compound & symmetry & system & measured & functional & result \\
\hline
hexagonal Zr$_3$Co$_2$PdAl$_3$ & P-62m & - & - & DFT-LDA & near-Fermi-level density of states (DOS, window half-width ≈ 0.2 eV) 0.561 states/eV per atom \\
tetragonal WAs$_2$ & I4/mcm & - & - & r2SCAN meta-GGA & near-Fermi-level density of states (DOS, window half-width ≈ 0.2 eV) 0.558 states/eV per atom \\
tetragonal Sr$_2$IrCoSi$_2$ & P-4m2 & - & - & GGA-PBEsol & near-Fermi-level density of states (DOS, window half-width ≈ 0.2 eV) 0.531 states/eV per atom; G$_H$ 32.74 GPa; Young's modulus (Voigt–Reuss–Hill average) 77.26 GPa; elastic stiffness constant C$_{11}$ 138.4 GPa; elastic stiffness constant C$_{12}$ 39.94 GPa; elastic stiffness constant C$_{13}$ 20.87 GPa \\
trigonal MoRu$_6$Co$_3$ & P3m1 & +2% biaxial strain in the (10-10) plane & - & r2SCAN meta-GGA & near-Fermi-level density of states (DOS, window half-width ≈ 0.2 eV) 0.885 states/eV per atom; spin polarization ratio near the Fermi energy -20.57 %; maximum site-projected spin moment 1.987 μB; total energy per atom referenced to zero strain 14.67 meV/atom; average in-plane stress (σ$_{xx}$ + σ$_{yy}$)/2 (tensile > 0) 8.705 GPa \\
tetragonal NpRu$_2$Si$_2$ & I4/mmm & - & ordered moment 1.5 μB (for Np) & GGA-PBEsol & near-Fermi-level density of states (DOS, window half-width ≈ 0.2 eV) 2.106 states/eV per atom; spin polarization ratio near the Fermi energy 74.38 %; maximum site-projected spin moment 3.359 μB \\
TiCo4Cu & F-43m & - & - & GGA-PBEsol & near-Fermi-level density of states (DOS, window half-width ≈ 0.2 eV) 1.344 states/eV per atom; spin polarization ratio near the Fermi energy -62.29 %; G$_H$ 84.52 GPa; Young's modulus (Voigt–Reuss–Hill average) 222.4 GPa; elastic stiffness constant C$_{11}$ 293.0 GPa; elastic stiffness constant C$_{12}$ 154.6 GPa \\
tetragonal Nb$_2$Pt & P4/nmm & - & - & optPBE-vdW & near-Fermi-level density of states (DOS, window half-width ≈ 0.2 eV) 0.858 states/eV per atom \\
trigonal SnGeS$_3$ & P-31m & - & - & r2SCAN meta-GGA & near-Fermi-level density of states (DOS, window half-width ≈ 0.2 eV) 0.431 states/eV per atom \\
orthorhombic Cu$_2$InSn & Amm2 & - & - & DFT-LDA & near-Fermi-level density of states (DOS, window half-width ≈ 0.2 eV) 0.305 states/eV per atom; average Fermi velocity 11.55 10⁵ m/s \\
tetragonal Ba$_2$Ag$_4$In$_3$Ga & P-4m2 & - & - & MN15-L & near-Fermi-level density of states (DOS, window half-width ≈ 0.2 eV) 0.700 states/eV per atom \\
cubic Mo$_3$Al & Fm-3m & - & - & GGA-PBEsol & near-Fermi-level density of states (DOS, window half-width ≈ 0.2 eV) 0.820 states/eV per atom; average Fermi velocity 4.444 10⁵ m/s \\
tetragonal MgCdHg$_2$Se$_4$ & P4mm & - & - & BEEF-vdW & near-Fermi-level density of states (DOS, window half-width ≈ 0.2 eV) 0.475 states/eV per atom \\
Cr3Al & Pm-3n & - & - & GGA-PBEsol & near-Fermi-level density of states (DOS, window half-width ≈ 0.2 eV) 0.697 states/eV per atom; G$_H$ 130.7 GPa; Young's modulus (Voigt–Reuss–Hill average) 328.8 GPa; elastic stiffness constant C$_{11}$ 438.7 GPa; elastic stiffness constant C$_{12}$ 120.7 GPa; elastic stiffness constant C$_{44}$ 114.6 GPa \\
cubic Ag$_3$Zn & Fm-3m & on the lattice of Li3Zn & - & rMGGAC & near-Fermi-level density of states (DOS, window half-width ≈ 0.2 eV) 0.267 states/eV per atom; average Fermi velocity 13.84 10⁵ m/s \\
Ti3Ag3Ir2 & R-3m & - & - & BLYP & near-Fermi-level density of states (DOS, window half-width ≈ 0.2 eV) 1.017 states/eV per atom \\
hexagonal Pd$_2$Si & P6$_3$/mmc & at 15 GPa & - & DFT-LDA & near-Fermi-level density of states (DOS, window half-width ≈ 0.2 eV) 0.415 states/eV per atom \\